DFT results

Formula	Space group	System	Method	Computed band gap [eV]	experimental value
Fe4CoSi	P4/mmm	-	HSE06 hybrid DFT	0.0	-
Pd-Cu-Ga compound Pd5CuGa6	#65	(010)-oriented surface, film 6.5 angstroms in thickness	HISS	0.0	-
TiAl3-type Pt3V	-	-	DFT (PBEsol)	0.0	-
SnTeS4	C2/m	-	HSE12	1.4	-
Ir-Rh compound Ir2Rh	#164	(0001)-oriented surface, film 13.2 angstroms in thickness	HSEsol	0.0	-
SrAuAs	P-6m2	(11-20) surface, 11.0 Å film	HSE06 hybrid DFT	0.0	-
silver cadmium gallium oxide AgCd2GaO4	#121	(100)-oriented surface, film 7.7 angstroms in thickness	HSE06 hybrid DFT	1.7	-
ordered Cs0.2Rb0.8Br (100) surface	#71	film 9.8 angstroms in thickness	SCAN+rVV10	4.3	-
RbAg2Cl3	Immm	(100) surface, 8.5 Å film	DFT-LDA	1.6	-
Au-Pd-Sn compound Au2PdSn	#119	(100)-oriented surface, film 6.1 angstroms in thickness	HSE12s	0.0	-
GeAs2	#12	-	HSE06 hybrid DFT	0.0	GeAs2 (Pbam): band gap = 1.06 eV
Zr2C	R-3m	(11-20) surface, 6.6 Å film	MS0	0.0	-